DFT results

Experimentally, Sc3InB (Pm-3m) has a volume of 18.96 Å³/atom (diffraction). When antiperovskite Sc₃InB is calculated with DFT-PBEsol, the average volume per atom is 20 Å^3/atom. We ran r²SCANh, of the electrons alone, at long wavelengths on PbTi₃O₇ in I4̄m2, #119 and found that its birefringence δ is 0.122 and its refr. index is 2.515.